crystal & space group & case & theory & remark & result & experimental value \\
\hline
tetragonal Li$_2$TlCl$_5$ & I4mm & - & HSE06 & doubtful: two programs disagree under PBEsol & volume per atom 39.3 Å³ per atom & - \\
NiAu2 & C2/m & - & r2SCAN & - & net magnetization 0.21 μB/atom & - \\
tetragonal Hf$_2$Rh$_2$Zn & P4/mbm & - & r2SCAN & - & volume per atom 17.4 Å³ per atom & - \\
cubic CaCo$_3$V$_4$O$_{12}$ & Im$\bar{3}$ & - & HSE06 & doubtful: the run may have ended in a false, metastable or unconverged electronic or spin state & maximum local spin moment 1.105 μB & - \\
TiWAl10 & P312 & - & HSE06 & - & density of electronic states g(E) within roughly 0.4 eV on either side of the Fermi level 0.268 states/eV per atom; spin polarization near the Fermi level -39.06 % & - \\
orthorhombic C$_5$H$_5$BrClN & Pca2$_1$ & at 2 GPa & HISS & doubtful & orientationally averaged effective hole mass (harmonic average) 3.373 m₀ & - \\
cubic PtCuGaMg & F$\bar{4}$3m & - & HSE06 & without LO-TO splitting & ω$_{max}$(Γ) 290 cm-1 & - \\
orthorhombic CN$_2$OTe$_2$ & P2$_1$2$_1$2$_1$ & - & SOGGA & doubtful: it includes the strain energy of another functional's geometry & E$_f$ 0.49 eV/atom & - \\
tetragonal Ba$_2$IrCuO$_6$ & I4/m & +3% biaxial strain in the (100) plane, other dimensions held & PBEsol & - & spin polarization near the Fermi level 46.98 %; average in-plane stress (σ$_{xx}$ + σ$_{yy}$)/2 (tensile > 0) 6.463 GPa & - \\
tetragonal VNbMoRu$_3$ & P4mm & - & MACE-MPA-0 (machine-learned potential) & without LO-TO splitting & ω$_{max}$(Γ) 261 cm-1 & - \\
tetragonal MnCo$_4$In$_5$ & P4/mmm & - & AM05 & doubtful: it includes the strain energy of another functional's geometry & E$_f$ 0.15 eV/atom & - \\
tetragonal CaAl$_2$S$_4$ & I422 & +1.6% uniaxial strain along [100], other dimensions held & evGW0@r2SCAN & doubtful: the step to a band edge, which was taken from another method's bands, may not hold here & calculated E$_g$ (direct) 5.705 eV & CaAl2S4 (Fddd): optical gap 4.83 eV (at 13 K, by optical absorption, on a single crystal) \\
tetragonal V$_3$Re$_2$Al & P4/mmm & - & PET-OMat-S (machine-learned potential) & without LO-TO splitting & ω$_{max}$(Γ) 342 cm-1 & - \\
rhombohedral TlMnF$_6$ & R$\bar{3}$ & - & PBEsol & - & net magnetization 0.39 μB/atom & - \\
rhombohedral RbIn$_2$TiCl$_6$ & R3 & -1.5% biaxial strain in the (0001) plane & MS-B86bl & - & net magnetization 0.10 μB/atom & - \\
tetradymite-type Bi$_2$Te$_2$Se & R$\bar{3}$m & +3% uniaxial strain along [11-20] & PBE0 & - & calculated band gap 0.98 eV & unstrained Bi2Te2Se (kawazulite, rhombohedral tetradymite-type, R-3m): band gap 0.28 eV (295 K, infrared transmission) \\
orthorhombic Pb$_2$Si$_2$CGe$_3$ & Cmm2 & - & HSE12 & - & calculated band gap 0.00 eV & - \\
rhombohedral ordered Hg$_{0.25}$Cd$_{0.75}$Se$_{0.5}$Te$_{0.5}$ & R3m & - & PBEsol & - & E$_f$ -0.38 eV/atom & - \\
monoclinic Zr$_{10}$PdPt & C2/m & - & r2SCAN & - & bulk modulus K 107 GPa & - \\
cubic Zn$_7$Sn & Fm$\bar{3}$m & - & OFR2 & - & E$_f$ 0.14 eV/atom & - \\
tetragonal Ta$_8$Cr & I4/mmm & - & r2SCAN & - & density of electronic states g(E) within roughly 0.2 eV on either side of the Fermi level 1.184 states/eV per atom; Hill-averaged shear modulus G$_H$ 64.23 GPa; polycrystalline Young's modulus (Hill) 174.5 GPa; elastic stiffness c11 293.9 GPa; elastic stiffness c12 155.2 GPa; elastic stiffness c13 162.9 GPa & - \\
Nb3Co4Ge4 & Immm & - & PET-OMat-S (machine-learned potential) & - & bulk modulus K 187 GPa & - \\
hexagonal V$_2$CS & P6$_3$/mmc & - & LDA & - & density of electronic states g(E) within roughly 0.2 eV on either side of the Fermi level 0.645 states/eV per atom & - \\
cubic Cu$_4$Al & P2$_1$3 & +3% biaxial strain in the (001) plane & r2SCAN & - & volume per atom 12.5 Å³ per atom & - \\